{"compound": "potassium palladium bromide (K2PdBr4)", "space_group": "P4/mmm", "observed": "volume 33.79 Å³/atom (diffraction)", "method": "PET-MAD-S 1.6 (machine-learned potential)", "cell volume per atom [Å^3/atom]": 33.9}
{"compound": "cadmium antimonide (CdSb)", "space_group": "Pbca", "observed": "volume 28.46 Å³/atom (diffraction)", "method": "LDA", "cell volume per atom [Å^3/atom]": 27.6}